{"formula": "LaBiAl2O6", "sg": "P4/mmm", "xc": "PBE", "elastic constant C33 [GPa]": 320.1, "elastic constant C44 [GPa]": 141.6}
{"formula": "GaAlP2", "sg": "P3m1", "xc": "PBEsol", "elastic constant C33 [GPa]": 180.8, "elastic constant C44 [GPa]": 38.48}
{"formula": "BaBrI", "sg": "P3m1", "xc": "rev-vdW-DF2", "elastic constant C33 [GPa]": 10.64, "elastic constant C44 [GPa]": 5.37}
{"formula": "Sr2ZrNbO6", "sg": "P4/mmm", "xc": "PBE", "elastic constant C33 [GPa]": 317.7, "elastic constant C44 [GPa]": 63.16}
{"formula": "Y3AlN4", "sg": "P3m1", "case": "in the In3AlN4 lattice", "xc": "PBEsol", "elastic constant C33 [GPa]": 250.8, "elastic constant C44 [GPa]": 12.91, "Poisson's ratio (Hill average)": 0.445, "longitudinal speed of sound in a polycrystal [km/s]": 6.619, "transverse speed of sound in a polycrystal [km/s]": 2.079, "elastic Debye temperature [K]": 291.1}
{"formula": "WO3", "sg": "P4/nmm", "xc": "PBE", "elastic constant C33 [GPa]": 153.7, "elastic constant C44 [GPa]": 58.07, "Poisson's ratio (Hill average)": 0.249, "longitudinal speed of sound in a polycrystal [km/s]": 6.348, "transverse speed of sound in a polycrystal [km/s]": 3.668, "elastic Debye temperature [K]": 501.8, "measured": "WO3 (phase not stated): Debye temperature 380 K (1 to 55 K, calorimetric, heat capacity)"}
{"formula": "wurtzite CdTe", "sg": "P63mc", "xc": "r2SCAN", "elastic constant C33 [GPa]": 69.48, "elastic constant C44 [GPa]": 11.53, "Poisson's ratio (Hill average)": 0.347, "longitudinal speed of sound in a polycrystal [km/s]": 3.214, "transverse speed of sound in a polycrystal [km/s]": 1.556, "elastic Debye temperature [K]": 158.7, "measured": "CdTe (F-43m): Debye temperature 162.7 K (single crystal, from elastic constants); CdTe (zincblende, F-43m): Poisson's ratio 0.41, longitudinal speed of sound 3.4 km/s (300 K), transverse speed of sound 1.7 km/s (300 K)"}
{"formula": "K2IBr", "sg": "P4/mmm", "xc": "PBE+D3", "elastic constant C33 [GPa]": 36.02, "elastic constant C44 [GPa]": 2.98}
{"formula": "InBAs2", "sg": "P-4m2", "xc": "PBEsol", "elastic constant C33 [GPa]": 155.0, "elastic constant C44 [GPa]": 53.79, "Poisson's ratio (Hill average)": 0.278, "Vickers hardness (empirical estimate) [GPa]": 6.506, "longitudinal speed of sound in a polycrystal [km/s]": 4.958, "transverse speed of sound in a polycrystal [km/s]": 2.750}
{"formula": "ScCu2GaO4", "sg": "P-3m1", "xc": "PBEsol", "elastic constant C33 [GPa]": 440.7, "elastic constant C44 [GPa]": 22.89, "Poisson's ratio (Hill average)": 0.353, "longitudinal speed of sound in a polycrystal [km/s]": 6.401, "transverse speed of sound in a polycrystal [km/s]": 3.052, "elastic Debye temperature [K]": 449.1}
{"formula": "Zr2Mo2C3Si", "sg": "P63mc", "xc": "PBEsol", "elastic constant C33 [GPa]": 363.2, "elastic constant C44 [GPa]": 193.0, "Poisson's ratio (Hill average)": 0.248, "longitudinal speed of sound in a polycrystal [km/s]": 7.722, "transverse speed of sound in a polycrystal [km/s]": 4.468, "elastic Debye temperature [K]": 634.5}
{"formula": "wurtzite AlSb", "case": "P = 0.5 GPa", "xc": "PBE", "elastic constant C33 [GPa]": 107.3, "elastic constant C44 [GPa]": 22.99, "Poisson's ratio (Hill average)": 0.269, "longitudinal speed of sound in a polycrystal [km/s]": 4.657, "transverse speed of sound in a polycrystal [km/s]": 2.619, "elastic Debye temperature [K]": 279.4, "measured": "AlSb (F-43m) at ambient pressure: Poisson's ratio 0.268 (isotropic average of measured elastic constants), longitudinal speed of sound 4.91 km/s, transverse speed of sound 2.84 km/s, Debye temperature 292 K"}
{"formula": "GaBAs2", "sg": "P-4m2", "xc": "PBE", "elastic constant C33 [GPa]": 168.3, "elastic constant C44 [GPa]": 76.26, "Poisson's ratio (Hill average)": 0.203, "Vickers hardness (empirical estimate) [GPa]": 9.712, "longitudinal speed of sound in a polycrystal [km/s]": 5.777, "transverse speed of sound in a polycrystal [km/s]": 3.526}
{"formula": "AlBNP", "sg": "P3m1", "xc": "r2SCAN+D3(BJ)-ATM", "elastic constant C33 [GPa]": 412.2, "elastic constant C44 [GPa]": 89.27, "Poisson's ratio (Hill average)": 0.213, "longitudinal speed of sound in a polycrystal [km/s]": 10.74, "transverse speed of sound in a polycrystal [km/s]": 6.487, "elastic Debye temperature [K]": 949.2}
{"formula": "tetragonal AgInSe2", "xc": "r2SCAN+D3(BJ)", "elastic constant C33 [GPa]": 61.98, "elastic constant C44 [GPa]": 17.42, "Poisson's ratio (Hill average)": 0.390, "longitudinal speed of sound in a polycrystal [km/s]": 3.514, "transverse speed of sound in a polycrystal [km/s]": 1.492, "elastic Debye temperature [K]": 166.1, "measured": "longitudinal speed of sound 3.3 km/s (by ultrasonic resonance interference, on a polycrystal), transverse speed of sound 1.515 km/s (tetragonal chalcopyrite, ceramic, ultrasonic resonance interference), Debye temperature 138 K (chalcopyrite, single crystal)"}
{"formula": "AlBN2", "sg": "P3m1", "xc": "PBE", "elastic constant C33 [GPa]": 656.2, "elastic constant C44 [GPa]": 116.0, "Poisson's ratio (Hill average)": 0.255, "Vickers hardness (empirical estimate) [GPa]": 21.56, "longitudinal speed of sound in a polycrystal [km/s]": 11.50, "transverse speed of sound in a polycrystal [km/s]": 6.594}
{"formula": "GaAlSb2", "sg": "R3m", "xc": "LDA", "elastic constant C33 [GPa]": 112.3, "elastic constant C44 [GPa]": 29.49}
{"formula": "WSeTe", "sg": "P-6m2", "xc": "PBE+D3(BJ)", "elastic constant C33 [GPa]": 70.85, "elastic constant C44 [GPa]": 27.30}
{"formula": "wurtzite BeS", "xc": "PBE+D2", "elastic constant C33 [GPa]": 229.9, "elastic constant C44 [GPa]": 57.44}
{"formula": "AgMg", "sg": "R-3m", "xc": "PBEsol", "elastic constant C33 [GPa]": 142.1, "elastic constant C44 [GPa]": 24.85, "Poisson's ratio (Hill average)": 0.360, "longitudinal speed of sound in a polycrystal [km/s]": 4.028, "transverse speed of sound in a polycrystal [km/s]": 1.885, "elastic Debye temperature [K]": 240.7}
{"formula": "low cristobalite (SiO2)", "xc": "LDA", "elastic constant C33 [GPa]": 49.65, "elastic constant C44 [GPa]": 66.98, "measured": "C33 42.4 GPa (single crystal, Brillouin scattering), C44 67.2 GPa (Brillouin scattering)"}
{"formula": "LiCuIBr", "sg": "P3m1", "xc": "optB88-vdW", "elastic constant C33 [GPa]": 36.40, "elastic constant C44 [GPa]": 6.27}
{"formula": "GaAlN2", "sg": "R-3m", "xc": "PBEsol", "elastic constant C33 [GPa]": 588.4, "elastic constant C44 [GPa]": 146.1, "Poisson's ratio (Hill average)": 0.211, "longitudinal speed of sound in a polycrystal [km/s]": 9.104, "transverse speed of sound in a polycrystal [km/s]": 5.511, "elastic Debye temperature [K]": 876.8}
{"formula": "ScAl3O6", "sg": "R-3", "xc": "PBEsol", "elastic constant C33 [GPa]": 315.1, "elastic constant C44 [GPa]": 82.48, "Poisson's ratio (Hill average)": 0.243, "longitudinal speed of sound in a polycrystal [km/s]": 9.539, "transverse speed of sound in a polycrystal [km/s]": 5.555, "elastic Debye temperature [K]": 856.8}
{"formula": "δ-MoN", "sg": "P63mc", "xc": "PBEsol", "elastic constant C33 [GPa]": 794.9, "elastic constant C44 [GPa]": 294.5, "Poisson's ratio (Hill average)": 0.237, "longitudinal speed of sound in a polycrystal [km/s]": 8.544, "transverse speed of sound in a polycrystal [km/s]": 5.014, "elastic Debye temperature [K]": 772.8}
{"formula": "MoHfS4", "sg": "P-6m2", "xc": "rVV10", "elastic constant C33 [GPa]": 51.65, "elastic constant C44 [GPa]": 7.25, "Poisson's ratio (Hill average)": 0.301}
{"formula": "B2NP", "sg": "P-6m2", "xc": "rev-vdW-DF2", "elastic constant C33 [GPa]": 34.50, "elastic constant C44 [GPa]": 10.58}
{"formula": "GaBP2", "sg": "P-4m2", "xc": "PBEsol", "elastic constant C33 [GPa]": 228.1, "elastic constant C44 [GPa]": 100.8, "Poisson's ratio (Hill average)": 0.210, "Vickers hardness (empirical estimate) [GPa]": 12.68, "longitudinal speed of sound in a polycrystal [km/s]": 7.736, "transverse speed of sound in a polycrystal [km/s]": 4.685}
{"formula": "Hg2AsCl", "sg": "R3m", "xc": "LDA", "elastic constant C33 [GPa]": 46.49, "elastic constant C44 [GPa]": 1.69}
{"formula": "HfZrSi2O8", "sg": "I-4m2", "xc": "PBE", "elastic constant C33 [GPa]": 449.8, "elastic constant C44 [GPa]": 102.5}
{"formula": "ZrO2", "sg": "P42/nmc", "xc": "PBEsol", "elastic constant C33 [GPa]": 311.6, "elastic constant C44 [GPa]": 34.26, "Poisson's ratio (Hill average)": 0.322, "longitudinal speed of sound in a polycrystal [km/s]": 6.906, "transverse speed of sound in a polycrystal [km/s]": 3.538, "elastic Debye temperature [K]": 528.9, "measured": "Poisson's ratio 0.32 (tetragonal, ceramic); ZrO2 (phase not stated): longitudinal speed of sound 7020 m/s, or 7.02 km/s (ceramic, sample density 5.70 g/cm3), transverse speed of sound 3660 m/s, or 3.66 km/s (ceramic, sample density 5.70 g/cm3)"}
{"formula": "trigonal Se", "sg": "P3221", "xc": "PBE+D3(BJ)", "elastic constant C33 [GPa]": 101.1, "elastic constant C44 [GPa]": 39.08, "measured": "C33 83.6 GPa (at room temperature, on a single crystal), C44 14.9 GPa (hexagonal, single crystal, 300 K)"}